{"formula": "InGa2V3C3Ge3", "case": "2D slab", "xc": "MS2", "electronic DOS in a window of about ±0.4 eV centered on the Fermi energy [states/eV per atom]": 0.509}
{"formula": "Hf2MnO3", "sg": "P-62c", "xc": "DFT-PBEsol", "electronic DOS in a window of about ±0.4 eV centered on the Fermi energy [states/eV per atom]": 0.300, "maximum atom-resolved spin moment [μ_B]": 3.554, "HfO–MnO mixing energy (P-62m endmembers as reference) [meV atom⁻¹]": -38.48}
{"formula": "La4AgAu3Si4", "sg": "Imm2", "xc": "DFT-PBEsol", "electronic DOS in a window of about ±0.4 eV centered on the Fermi energy [states/eV per atom]": 0.571, "maximum zone-centre vibrational frequency of the computational cell [cm^-1]": 313.4}
{"formula": "MnCo2Ni5", "sg": "Fmm2", "xc": "WC", "electronic DOS in a window of about ±0.4 eV centered on the Fermi energy [states/eV per atom]": 1.111, "spin polarisation of the electronic states near the Fermi level [%]": -53.87, "maximum atom-resolved spin moment [μ_B]": 3.291}
{"formula": "Cr3C2", "sg": "Cmcm", "case": "substitutional W impurity at the Cr site (site 1 of 2), 1 in 18", "xc": "r2SCAN+rVV10", "electronic DOS in a window of about ±0.4 eV centered on the Fermi energy [states/eV per atom]": 0.717}
{"formula": "FePt3Ni2", "sg": "Cmmm", "xc": "DFT-PBEsol", "electronic DOS in a window of about ±0.4 eV centered on the Fermi energy [states/eV per atom]": 1.218, "spin polarisation of the electronic states near the Fermi level [%]": -30.72, "maximum atom-resolved spin moment [μ_B]": 3.046}
{"formula": "Mn3FePt2Ni6", "sg": "Pmm2", "case": "neutral Mn-on-Pt antisite defect (next to 1 Fe, 3 Mn and 8 Ni), 24-atom cell", "xc": "DFT-PBEsol", "electronic DOS in a window of about ±0.4 eV centered on the Fermi energy [states/eV per atom]": 1.075, "spin polarisation of the electronic states near the Fermi level [%]": 13.51, "cell spin magnetic moment [μ_B]": 35.66, "maximum atom-resolved spin moment [μ_B]": 3.302}
{"formula": "La6IrCoPt2", "sg": "R3", "case": "substitutional Sr impurity at the La site (site 2 of 2), 1 in 24", "xc": "SG4", "electronic DOS in a window of about ±0.4 eV centered on the Fermi energy [states/eV per atom]": 0.746}
{"formula": "TiMo", "sg": "Pmmn", "xc": "DFT-PBEsol", "electronic DOS in a window of about ±0.4 eV centered on the Fermi energy [states/eV per atom]": 1.179}
{"formula": "Sr2FeNiO6", "sg": "Fm-3m", "xc": "DFT (r2SCAN)", "electronic DOS in a window of about ±0.4 eV centered on the Fermi energy [states/eV per atom]": 0.475, "maximum atom-resolved spin moment [μ_B]": 2.900}
{"formula": "FeNi2O4", "sg": "Fd-3m", "xc": "MS2", "electronic DOS in a window of about ±0.4 eV centered on the Fermi energy [states/eV per atom]": 0.306, "spin polarisation of the electronic states near the Fermi level [%]": 84.99, "maximum atom-resolved spin moment [μ_B]": 1.454}
{"formula": "La3Co2In4", "sg": "P3", "case": "substitutional Zn impurity at the In site (next to 3 In and 6 La), 1 in 12", "xc": "hybrid DFT (HSE06)", "remark": "doubtful: the result may owe much to the strain of another method's geometry", "electronic DOS in a window of about ±0.4 eV centered on the Fermi energy [states/eV per atom]": 0.540}
{"formula": "PtAl3", "sg": "Pnma", "xc": "DFT (r2SCAN)", "remark": "doubtful", "electronic DOS in a window of about ±0.4 eV centered on the Fermi energy [states/eV per atom]": 0.222}
{"formula": "AgSn5", "sg": "Fmmm", "xc": "DFT (r2SCAN)", "electronic DOS in a window of about ±0.4 eV centered on the Fermi energy [states/eV per atom]": 0.427}
{"formula": "CrIr3", "sg": "Pm-3m", "case": "substitutional In impurity at the Cr site, 1 in 8", "xc": "DFT (r2SCAN)", "electronic DOS in a window of about ±0.4 eV centered on the Fermi energy [states/eV per atom]": 0.720, "spin polarisation of the electronic states near the Fermi level [%]": 27.63, "cell spin magnetic moment [μ_B]": 8.83, "maximum atom-resolved spin moment [μ_B]": 2.525}
{"formula": "Mn2AlB2", "sg": "P4/mbm", "xc": "DFT (r2SCAN)", "electronic DOS in a window of about ±0.4 eV centered on the Fermi energy [states/eV per atom]": 0.360, "spin polarisation of the electronic states near the Fermi level [%]": 56.39, "maximum atom-resolved spin moment [μ_B]": 0.582, "measured": "Mn2AlB2 (Cmmm): ordered moment = 0.71 μB (for Mn, at 1.6 K, by neutron diffraction)"}